Formula & Symmetry & Case & Theory & Result & expt. \\
\hline
face-centered cubic Pd & - & - & DFT (PBE) & V/N 15.3 Å^3/atom & volume 14.71 Å³/atom (diffraction) \\
diamond cubic Si & Fd-3m & - & LAK & V/N 20.4 Å^3/atom & volume 20.02 Å³/atom (300 K, diffraction) \\
HfTiTa₂Nb₂C₆ & P3m1 & (1+1) SL & PET-OMat-S (machine-learned potential) & V/N 11.3 Å^3/atom & - \\
Rh & Fm-3m & - & DFT (PBE) & density of states N(E) averaged over approximately EF ± 0.4 eV 1.439 states/eV per atom; Drude plasma energy ħω_p averaged over directions 9.861 eV; orientationally averaged ρλ figure of merit 3.277 10⁻¹⁶ Ω m² & plasma energy 5.19 eV (from infrared Drude fit, optical); Rh (Fm-3m): product of resistivity and mean free path 4.5 10⁻¹⁶ Ω m² (film, by Fuchs' model, Fuchs-Sondheimer fit of resistivity against thickness) \\